First-principles data

| formula | space group | case | functional | result | experiment |
|---|---|---|---|---|---|
| triclinic Si2I2Br3 | P-1 | - | HSE06 | calculated minimum direct band gap 3.23 eV | - |
| rhombohedral Sr2CrRuO6 | R-3 | - | r2SCAN | ρ_calc 6.02 g cm⁻³; decomposition energy (negative if stable) -58 meV per atom; E_coh 5.47 eV atom⁻¹ | - |
| monoclinic Cd2Pt3O8 | C2/m | - | r2SCAN | V/N 11.7 Å³ per atom | - |
| orthorhombic CsAgZrSe3 | Cmcm | - | PBE | ρ_calc 5.42 g cm⁻³; decomposition energy (negative if stable) 16 meV per atom; E_coh 3.95 eV atom⁻¹ | - |
| ScCrO3 | R3c | - | HSE06 | calculated minimum direct band gap 4.62 eV | - |
| tetragonal Cs2InNbSe4 | I-42m | - | r2SCAN+rVV10 | net magnetization 0.00 Bohr magnetons per atom | - |
| BaLaFeTiO6 | F-43m | - | r2SCAN+U | degree of spin polarisation of a current flowing in the best direction 0.0 %; maximum altermagnetic spin splitting 0.00 eV; avg. altermagnetic splitting ΔE_avg 0.000 eV | - |
| tetragonal KAgSe | P4/nmm | - | r2SCAN+rVV10 | V/N 25.4 Å³ per atom | volume = 25.84 Å³/atom (diffraction) |
| Sr2LuTa3O11 | R-3c | - | HSE06 | calculated VBM–CBM gap 5.61 eV | - |
| MgF2 | Fd-3m | - | r2SCAN+U | net magnetization 0.00 Bohr magnetons per atom | - |
| triclinic AtIBr | P-1 | - | r2SCAN+rVV10 | V/N 44.0 Å³ per atom | - |
| trigonal SrMg2FeH8 | P-3m1 | treated as non-magnetic | r2SCAN | shear modulus 48.3 GPa; modulus of elasticity 113 GPa | - |
| tetragonal RbLiMgI4 | I-4 | compare: mixture | PBEsol against the same mixture | formation energy with respect to competing phases (PBEsol) 20 meV per atom | - |
| orthorhombic BaAlNpN3 | Cmcm | - | r2SCAN | largest atomic magnetic moment 2.64 μB; μ_0M 0.00 T; energy of the lowest non-ferromagnetic order relative to the ferromagnetic state -1 meV per magnetic atom | - |
| HfZr2O6 | C2/m | - | r2SCANh | calculated minimum direct band gap 5.12 eV; ρ_calc 7.28 g cm⁻³; decomposition energy (negative if stable) 86 meV per atom | - |
| rhombohedral Li7N2Cl | R-3m | - | DD-r2SCANH | calculated VBM–CBM gap 3.39 eV | - |
| monoclinic Pr2CuGaO6 | P2_1/c | - | r2SCAN | V/N 11.6 Å³ per atom | - |
| orthorhombic NbPt | Pnma | - | r2SCAN | formation energy -0.54 eV atom⁻¹ | - |
| trigonal LiIrS2 | P-3m1 | - | r2SCAN+rVV10 | formation energy -0.88 eV atom⁻¹ | - |
| tetragonal K3FeO5 | I4/mcm | - | r2SCAN+U | net magnetization 0.33 Bohr magnetons per atom | - |
| triclinic Ba3Ti2O6(O2) | P1 | - | r2SCAN | formation energy -3.06 eV atom⁻¹ | - |
| tetragonal CuCoMnF6 | P4_2nm | - | r2SCAN+U | largest atomic magnetic moment 4.16 μB; μ_0M 0.00 T; energy of the lowest non-ferromagnetic order relative to the ferromagnetic state -40.2 meV per magnetic atom | - |
| tetragonal BaSr2Ti2O7 | I4/mmm | treated as non-magnetic | r2SCAN | bulk modulus B 150 GPa | - |
| monoclinic RuOsP8 | P2_1 | - | r2SCAN | ρ_calc 5.68 g cm⁻³; decomposition energy (negative if stable) 7 meV per atom; E_coh 4.64 eV atom⁻¹ | - |
| MgCuAs | P-62m | - | r2SCAN | net magnetization 0.00 Bohr magnetons per atom | - |
| ScFe4P2 | P42/mnm | - | PBE | V/N 12.2 Å³ per atom | - |
| tetragonal CoNiH2 | P4/mmm | - | r2SCAN | net magnetization 0.00 Bohr magnetons per atom | - |
| monoclinic PtClF | P2_1 | - | r2SCAN+rVV10 | formation energy -0.86 eV atom⁻¹ | - |
| cubic NaLiCuSb | F-43m | - | HSE06 | V/N 18.0 Å³ per atom | - |
| FeCrS3 | C2/m | - | r2SCAN | V/N 18.5 Å³ per atom | - |
| hexagonal ZrNi2Se | P6_3/mmc | - | PBE | ρ_calc 7.99 g cm⁻³; E_coh 5.09 eV atom⁻¹; density of states at the Fermi level 0.10 per eV per atom | - |
| tetragonal Fe2Co5Ga | I4/mmm | - | PBE | formation energy -0.07 eV atom⁻¹ | - |